When YScGa2N4 (R-3m, rhombohedral) is calculated with rVV10, the harmonic average of the effective mass of holes over crystal directions is 0.685 m₀.

We ran HSE06@PBE on KTaO3 (Pm-3m) (-1.5% uniaxial strain along [111]) and found that its calculated lowest direct bandgap is 4.393 eV. Experimentally, unstrained KTaO3 (Pm-3m) has a smallest direct gap of 4.35 eV (single crystal, spectroscopic ellipsometry).

We ran PBEsol on PtPd2Ni (Pmm2) and found that its volume is 13.8 A^3/atom.

We ran PBE on Ga5P2As2Sb (R3m, rhombohedral) (-1.6% biaxial strain in the (10-10) plane) and found that its strain energy is 4.992 meV per atom and its half-trace of the in-plane stress tensor (compression negative) is -2.136 GPa.

When Hf2ZrWN4 (P2/m, monoclinic) is calculated with optB86b-vdW (remark: doubtful: it includes the strain energy of another functional's geometry), the ΔEf is -1.52 eV/atom.

When AuHO (Aem2, orthorhombic) (-2.4% biaxial strain in the (100) plane, other dimensions held) is calculated with r²SCAN+D3(BJ), the electron band mass is 0.66 m₀.

When manganese gallium nitride (Mn3GaN) (Pm-3m, cubic) is calculated with LDA, the volume is 10.1 A^3/atom. Experiment gives it a volume of 11.85 Å³/atom (diffraction).

When NaNbS2 (P6_3/mmc, hexagonal) (-1.5% biaxial strain in the (10-10) plane) is calculated with PBEsol, the harmonic average of the effective mass of holes over crystal directions is 0.632 m₀, the strain energy is 4.383 meV per atom and the half-trace of the in-plane stress tensor (compression negative) is -2.703 GPa.

We ran PBE on Ta2NbWO8 (P2/m) and found that its calculated band gap Eg is 0.00 eV.

When HfSn3O8 (C2/m) is calculated with PBE, the harmonic average of the effective mass of holes over crystal directions is 1.647 m₀.

We ran LDA on a 2D sheet of AlBN2 and found that its conduction band minimum below the vacuum level is 1.54 eV.

We ran r2SCAN on Zn4SSe3 (P-6m2, hexagonal) (remark: without LO-TO splitting) and found that its top zone-centre optical mode is 280 cm-1.

We ran MACE-MPA-0 (machine-learned potential) on IrCoSi2 (P2_1, monoclinic) (+0.5% biaxial strain in the (001) plane) and found that its strain energy is 0.621 meV per atom and its half-trace of the in-plane stress tensor (compression negative) is 1.633 GPa.

When ZrSi5N8 (R-3m, rhombohedral) is calculated with PBEsol, the lowest q = 0 optical phonon frequency ν_opt (minus sign if imaginary) is 95.76 cm-1, the mean high-frequency relative permittivity is 6.540 and the polarization-averaged long-wavelength refractive index is 2.557.

We ran MACE-MPA-0 (machine-learned potential) on SiSn (Pm-3m, cubic) and found that its energy relative to the R3m phase is 307.4 meV per atom.

When GaScO3 (Cm, monoclinic) is calculated with PBEsol, the volume is 11.2 A^3/atom.